First-principles data

In the lab, unstrained MnAlF5 (Cmcm) shows a volume of 12.03 Å³/atom (diffraction). We ran DFT-HSE06 on MnAlF5 (Immm, No. 71) (+0.8% biaxial strain parallel to (100)) and found that its volume is 12.5 Å³/atom. When Fe7Ni (R-3m, No. 166) is calculated with SevenNet-l3i5 (machine-learned potential), the volume is 11.8 Å³/atom. When MgRhPdZn (F-43m) is calculated with MACE-MPA-0 (machine-learned potential), the volume is 14.8 Å³/atom. When Nb2VAu2 (I4/mmm, No. 139) is calculated with LAK, the volume is 17.8 Å³/atom. When SrCaMgS3 (C2/c, No. 15) is calculated with MACE-MPA-0+D3(BJ) (machine-learned potential), the volume is 22.2 Å³/atom. Measurements on unstrained CdSe (P63mc) find a volume of 28.05 Å³/atom (diffraction). When CdSe (Fm-3m) (+1% biaxial strain in the (001) plane) is calculated with optB88-vdW, the volume is 23.9 Å³/atom. When MgZnCdSe3 (P1) is calculated with DFT-r2SCAN, the volume is 25.8 Å³/atom. We ran LAK on SrGa3Si (I4mm) and found that its volume is 21.4 Å³/atom. We ran PBEsol+D3 on Sn7Ge3PbSi (P3m1, No. 156) and found that its volume is 30.3 Å³/atom. We ran DFT-r2SCAN on Nb2PdSi2 (Immm, No. 71) (uniaxial strain ε = +1.5% along [100]) and found that its volume is 15.3 Å³/atom. We ran r2SCAN0+SOC on SbRhF6 (R-3, No. 148) and found that its volume is 14.9 Å³/atom. In the lab, KZnF3 (Pm-3m) shows a volume of 13.29 Å³/atom (diffraction). We ran AFQMC on perovskite potassium zinc fluoride (Pm-3m, No. 221) and found that its volume is 13.3 Å³/atom. We ran AM05 on Ba2Al3Si (P-6m2, No. 187) and found that its volume is 28.7 Å³/atom. We ran DFT-PBEsol on ScSbSe3 (P2_1/m, No. 11) and found that its volume is 26.5 Å³/atom. We ran PET-OMat-S (machine-learned potential) on Ga2Al3PBi4 (R3m, No. 160) and found that its volume is 30.8 Å³/atom. When LiAsF6 (Fm-3m) is calculated with PET-MAD-S 1.6 (machine-learned potential), the volume is 13.2 Å³/atom. We ran PET-MAD-S 1.6 (machine-learned potential) on GaAl4As5 (Imm2, No. 44) and found that its volume is 22.9 Å³/atom. As measured, unstrained As2Te3 (C2/m) has a volume of 28.45 Å³/atom (diffraction). When alpha-As2Te3 (C2/m) (+1% biaxial strain in the (001) plane) is calculated with SCAN+rVV10, the volume is 28.9 Å³/atom. When HgZnSSe (Pmm2) is calculated with PET-OMat-S (machine-learned potential), the volume is 25.1 Å³/atom. We ran DFT-HSE06 on Pb4CdSTe4 (R-3m, No. 166) (uniaxial strain ε = +1% along [1-100]) and found that its volume is 31.6 Å³/atom. We ran SevenNet-l3i5 (machine-learned potential) on Li2HfO3 (lithium hafnate) (C2/m, No. 12) and found that its volume is 10.4 Å³/atom. We ran HISS+SOC on K2GaScO4 (P2/m, No. 10) and found that its volume is 12.7 Å³/atom. We ran DFT-PBEsol on Hg4S3Te (P-4m2, No. 115) and found that its volume is 27.5 Å³/atom. We ran DFT-PBEsol on antiperovskite Ce3InN and found that its volume is 22.7 Å³/atom.